Simulation summary

Crystal; Space group; System; experimental value; Method; Remark; Result
InScAs4N6; P3m1; at the lattice parameters of InScAl4N6; -; DFT-PBEsol; -; "average nearest-neighbor distance ⟨d_NN⟩ 1.939 Å; ⟨d⟩ from the As site to its 4 NNs 2.058 Å"
AuCuGe2; P-3m1; -1% biaxial strain in the (10-10) plane; -; DFT-PBE; -; "c-axis lattice parameter 5.214 Å; volumetric mass density 9.454 g/cm3; average nearest-neighbor distance ⟨d_NN⟩ 2.570 Å; min. Ge–1NN distance 2.557 Å; d_max from Ge to its first coordination shell 2.730 Å; strain perpendicular to the (10-10) plane 1.358 %"
LiFeS2; P-3m1; -; -; SevenNet-0 (machine-learned potential); -; average volume per atom 14.4 Å3/atom
B4AlP4As; Imm2; -; -; MACE-MPA-0 (machine-learned potential); -; Θ_D (elastic) 603.1 K
zirconia (ZrO2); P3121; -; ZrO2 (P21/c): volume = 11.73 Å³/atom (298 K, diffraction); DFT-PBE; -; average volume per atom 25.6 Å3/atom
Sr2RuNbO6; I4/m; (001) in-plane biaxial strain of +0.8%; -; DFT-PBEsol; -; "electronic DOS in a window of about ±0.2 eV centered on the Fermi energy 0.338 states/eV per atom; spin polarization near the Fermi level -70.07 %; largest single-site spin moment (m_max) 0.743 Bohr magnetons; E_strain 1.455 meV/atom; ⟨σ_∥⟩ (tension positive) 2.637 GPa"
Ag2SnV3O8; Cc; -; -; DFT-r2SCAN; -; largest single-site spin moment (m_max) 1.810 Bohr magnetons
WMo2ReS8; Imm2; -; -; GFN1-xTB (tight binding); doubtful: it relaxed to a cell whose proportions differ from the given one's by over 8%; average volume per atom 17.5 Å3/atom
FePtMn2; F-43m; -; -; SevenNet-0 (machine-learned potential); -; bulk modulus B 144 GPa
6R-tantalum disulfide; R3m; initial space group R3m, form 2; -; optB88-vdW; -; electronic DOS in a window of about ±0.2 eV centered on the Fermi energy 0.555 states/eV per atom
HfSn3S3Se5; Pm; (001) in-plane biaxial strain of -2.25%; -; r2SCAN0; -; calculated band gap 0.00 eV
PtAu; R-3m; (0001) in-plane biaxial strain of +1.6%; -; optB88-vdW; -; "electronic DOS in a window of about ±0.2 eV centered on the Fermi energy 0.644 states/eV per atom; average Fermi velocity 5.825 10⁵ m/s"
ordered Sc0.5Al0.5N; P3m1; external pressure of 3 GPa; -; DFT-PBE; -; "lattice parameter along the a axis 3.324 Å; c-axis lattice parameter 5.163 Å; volumetric mass density 3.360 g/cm3; average nearest-neighbor distance ⟨d_NN⟩ 1.942 Å; min. N–1NN distance 1.882 Å; d_max from N to its first coordination shell 2.153 Å"
ordered Sn0.625Ge0.375O; Cm; -; -; DFT (LDA); -; calculated minimum vertical band gap 1.400 eV
Ag2TaNbO6; P4/m; -; -; DFT-PBEsol; -; formation enthalpy -1.98 eV atom⁻¹
GeHfO3; Pm-3m; -; -; WC; -; formation enthalpy -2.14 eV atom⁻¹
WSeTe; P-6m2; -0.75% biaxial strain in the (0001) plane; -; r2SCAN+D3(BJ); without LO-TO splitting; maximum zone-center phonon frequency (no LO-TO splitting) 300 1/cm
L12 ScPd3; -; -; -; revPBE; -; "electronic DOS in a window of about ±0.2 eV centered on the Fermi energy 0.635 states/eV per atom; average Fermi velocity 3.700 10⁵ m/s"
RuIrGeSi; P4mm; -; -; SevenNet-l3i5 (machine-learned potential); -; lowest zone-centre optic mode frequency (negative when imaginary) -39.15 1/cm
Ag6Cl5I; Cmmm; -; -; DFT-PBEsol; -; "lattice parameter along the a axis 5.603 Å; b-axis length 16.45 Å; c-axis lattice parameter 5.587 Å; volumetric mass density 6.136 g/cm3; average nearest-neighbor distance ⟨d_NN⟩ 2.682 Å"
Ge2Mo3C3Sn2; P3m1; -; -; rev-vdW-DF2; -; "volumetric mass density 6.674 g/cm3; average nearest-neighbor distance ⟨d_NN⟩ 2.235 Å; lattice parameter along the a axis 3.341 Å; c-axis lattice parameter 18.19 Å; first-shell ⟨d⟩ at the Mo site 2.017 Å"
Na3AlCSe; Ima2; -; -; DFT-PBEsol; -; "lattice parameter along the a axis 5.732 Å; b-axis length 12.68 Å; c-axis lattice parameter 6.586 Å; volumetric mass density 2.594 g/cm3; average nearest-neighbor distance ⟨d_NN⟩ 2.429 Å"
ordered Mg0.75Zn0.25O; P4/mmm; -; -; LAK; -; structural energy difference relative to the Pmmm form 1.77 meV/atom
LiAsSe2; Cm; -; -; MACE-MPA-0+D3(BJ) (machine-learned potential); -; lowest zone-centre optic mode frequency (negative when imaginary) 51.43 1/cm